{"compound": "fcc Fe", "method": "DFT (PBE)", "remark": "not the ground state", "elastic stiffness c12 [GPa]": 150.9, "elastic stiffness c44 [GPa]": 185.4, "maximum local spin moment [Bohr magnetons]": 1.056, "Poisson's ratio (Voigt–Reuss–Hill average)": 0.229, "longitudinal sound speed in the polycrystalline material [km s⁻¹]": 6.819, "v_t (polycrystal) [km s⁻¹]": 4.043, "measured": "C12 122 GPa (γ (fcc), single crystal, 1428 K, adiabatic, approximate), C44 77 GPa (fcc, 1428 K), ordered moment 0.7 μB (γ (fcc), for Fe, approximate, metastable γ-Fe at low temperature); Fe (Im-3m): longitudinal speed of sound 5960 m/s, or 5.96 km/s, transverse speed of sound 3240 m/s (293 K); Fe (α, Im-3m): Poisson's ratio 0.29 (298 K)"}
{"compound": "fcc Ni", "method": "DFT (PBEsol)", "elastic stiffness c12 [GPa]": 188.0, "elastic stiffness c44 [GPa]": 154.5, "maximum local spin moment [Bohr magnetons]": 0.659, "Poisson's ratio (Voigt–Reuss–Hill average)": 0.294, "longitudinal sound speed in the polycrystalline material [km s⁻¹]": 6.375, "v_t (polycrystal) [km s⁻¹]": 3.443, "measured": "C12 147.3 GPa (cubic, single crystal, 298 K), C44 124.7 GPa (cubic, single crystal, 298 K), ordered moment 0.6 μB (for Ni, reduced to saturation at 0 K), Poisson's ratio 0.31 (fcc, 298 K), longitudinal speed of sound 5.63 km/s (polycrystal, 293 K), transverse speed of sound 2.96 km/s (293 K, isotropic solid)"}